Computed values

DFT-r2SCAN run on Cd8S3Se5 (C2/m, no. 12) finished: mass density = 6.538 g cm⁻³, mean nearest-neighbor separation = 2.777 angstrom, lattice parameter a = 13.74 angstrom, b = 7.936 angstrom, cell parameter along the c axis = 6.869 angstrom, conventional-cell β = 109.5 deg
DFT-PBEsol run on Au finished: atomic volume = 17.0 Å3/atom; vs experiment: volume = 16.88 Å³/atom (293 K, diffraction)
RPBE run on VHf2Ti2N5 (I4mm, no. 107) finished: magnetic moment per atom = 0.07 Bohr magnetons per atom
DFT (LDA) run on In3Ag7 (P3m1, no. 156), -2.25% (0001) biaxial strain finished: atomic volume = 17.7 Å3/atom